DFT results

Crystal & Symmetry & Case & Functional & Remark & Result & experiment \\
\hline
CaHgSnSe$_{3}$ & P$\bar{6}$ & - & MACE-MPA-0 (machine-learned potential) & - & elastic constant C11 13.43 GPa; elastic constant C12 25.38 GPa; elastic constant C13 4.75 GPa; elastic constant C33 25.20 GPa; elastic constant C44 3.97 GPa & - \\
NaScF$_{4}$ & P$\bar{6}$ & (11$\bar{2}$0) plane strained biaxially by +2% & DFT-r2SCAN & - & computed smallest direct gap 6.576 eV & - \\
cubic SrTiO3 & Pm-3m & - & DFT (LDA) & doubtful & hole mass (harmonic mean over directions) 1.154 m_e & - \\
In$_{3}$Se$_{2}$S & - & two-dimensional crystal, +1.5% in-plane biaxial strain & PBEsol+D3(BJ) & doubtful & ionization potential 5.91 eV & - \\
MnVAs$_{2}$Br$_{2}$ & Pm & - & DFT-PBEsol & - & largest spin moment on one atom 2.951 μB & - \\
ordered Hf$_{0.25}$Zr$_{0.75}$O$_{2}$ & Amm2 & (001) plane strained biaxially by -2% & DFT-PBE & - & mean electron effective mass 0.89 electron masses & - \\
PbSnSSe & R3m & - & PET-MAD-S 1.6 (machine-learned potential) & - & volume 27.1 Å³ per atom & - \\
CoVS$_{2}$Br$_{2}$ & - & two-dimensional crystal & RPBE & - & largest spin moment on one atom 1.650 μB & - \\
RuAl & P-6m2 & on the lattice of RuIr & DFT-PBEsol & - & mean distance to the nearest neighbour 2.665 Å; mean distance from the Al site to its 12 nearest neighbours 2.685 Å & - \\
wurtzite BN & - & - & DFT-HSE06 & - & computed band gap 6.58 eV & BN (hexagonal (h-BN), P63/mmc): band gap 5.8 eV (reflection) \\
CuAu-I-type MnPd & - & - & revPBE & not the ground state & net magnetic moment 2.20 μB per atom & - \\
rocksalt RbF & - & - & PBEsol+SOC & - & computed band gap 5.62 eV & band gap 10.3 eV (rock salt, mostly low-temperature values) \\
ZrMoN$_{2}$ & P3m1 & [0001]–[1$\bar{1}$00] shear strain: +1.12% & DFT-r2SCAN & - & mean distance to the nearest neighbour 2.221 Å; shortest distance from Mo to its first shell of neighbours 2.193 Å; longest distance from Mo to its first shell of neighbours 2.219 Å & - \\
BaVOF4 & Fdd2 & - & PBE+U & - & largest spin moment on one atom 1.070 μB & - \\
Sn$_{5}$Ge$_{3}$Si$_{4}$ & P3m1 & uniaxial ε_[1$\bar{1}$00] = -4.5%, ε$_{⊥}$ = 0 & DFT-PBEsol & - & uniaxial stress, positive in tension -4.863 GPa & - \\
Cs$_{2}$LiInCl$_{6}$ & Fm$\bar{3}$m & 1.5 GPa & PET-MAD-S 1.6+D3(BJ) (machine-learned potential) & - & volume 25.5 Å³ per atom & Cs2LiInCl6 (R-3m) at ambient pressure: volume 28.02 Å³/atom (diffraction) \\
ordered Ga$_{0.8}$Al$_{0.2}$P & Cm & +2% equibiaxial strain in (001), other strain components zero & DFT-PBE & doubtful & mean electron effective mass 0.21 electron masses & - \\
ordered Cd$_{0.75}$Hg$_{0.25}$S$_{0.5}$Se$_{0.5}$ & Cm & - & PET-OMat-S (machine-learned potential) & - & formation energy -0.51 eV per atom & - \\
Pd2NiSi6 & P-3m1 & - & PET-OMat-S (machine-learned potential) & doubtful: it relaxed to a cell whose proportions differ from the given one's by over 8% & bulk modulus 126 GPa & - \\
MoIrCoNi & Pmmm & - & DFT-PBEsol & - & formation energy -0.10 eV per atom & - \\
AlB$_{2}$N$_{3}$ & Fmm2 & 1 GPa & DFT-PBE & - & computed band gap 2.15 eV & - \\
HfZr$_{2}$VN$_{4}$ & Pmm2 & - & PET-OMat-S (machine-learned potential) & without LO-TO splitting & highest zone-center phonon frequency 566 cm⁻¹ & - \\
In$_{6}$GaP$_{2}$As$_{5}$ & R3m & - & PET-MAD-S 1.6 (machine-learned potential) & - & shear modulus (Hill average) 27.17 GPa; Young's modulus (Hill average) 70.65 GPa; elastic constant C11 100.4 GPa; elastic constant C12 40.59 GPa; elastic constant C13 34.34 GPa; elastic constant C33 111.6 GPa & - \\
Hg2SSe & Cm & - & Stillinger-Weber (force field) & - & elastic Debye temperature 182.7 K & - \\